{"formula": "alpha-BeO", "case": "uniaxial strain ∥ [11-20]: +3%", "xc": "GW (G₀W₀@PBE)", "computed energy gap [eV]": 10.11, "measured": "unstrained BeO (P63mc): band gap = 10.59 eV (ground-state structure, not zinc-blende; at Γ)"}
{"formula": "cubic CsPbBr3", "case": "at a pressure of 0.5 GPa", "xc": "PBE+D3", "hole effective mass (harmonic mean over directions) [m0]": 0.133, "measured": "CsPbBr3 (Pnma) at ambient pressure: hole mass = 0.24 m_e (single crystal, angle-resolved photoelectron spectroscopy)"}